According to PET-OMat-S (machine-learned potential), ordered Si₀.₅Sn₀.₅ (P6₃/mmc, no. 194) (remark: doubtful: it relaxed to a cell whose proportions differ from the given one's by over 8%) has a formation energy from the elements of 0.39 eV/atom.
According to PBE, L12 Ag₃Au (remark: doubtful) has a ⟨dNN⟩ of 2.933 Å.
At the PBEsol level, a MoIr(11-20) slab (P-6m2, no. 187) (6.9 Å thick layer) shows a DOS within ~0.2 eV of EF of 1.128 states/eV per atom.
According to PBEsol, a Ce_{Si} center (site 1 of 2) in alpha-silicon nitride (1 out of 12) has a calculated largest eigenvalue gap in the neighborhood of the Fermi level of 1.810 eV and a calculated energy gap between occupied and unoccupied states of 1.810 eV. In the lab, undoped Si3N4 (P31c) shows an optical gap of 5.6 eV (powder, diffuse reflectance edge).